Bi3AsTe3 (space group R3m, no. 160)
functional: HSE06+D3
volume: 30.4 Å³/atom

Rb8Ta6O19 (space group R-3)
functional: r2SCAN
volume: 21.5 Å³/atom

ReTa2S6 (space group Cm, no. 8)
functional: optB86b-vdW
volume: 18.5 Å³/atom

NbHf3O (space group Pm-3m, no. 221)
functional: r²SCAN+rVV10
volume: 17.4 Å³/atom

Sc15SrGe32 (space group Cm, no. 8)
functional: r2SCAN
volume: 18.8 Å³/atom

Ca3UO6 (tricalcium uranate) (space group P2_1/c, no. 14)
functional: r2SCAN
volume: 14.1 Å³/atom
experimental value: Ca3UO6 (P21): volume = 14.16 Å³/atom (diffraction)

SnGa2Te (space group I-42d, no. 122)
functional: r2SCAN
volume: 29.9 Å³/atom

Cu3KO4 (space group Cmmm, no. 65)
functional: r2SCAN
volume: 14.6 Å³/atom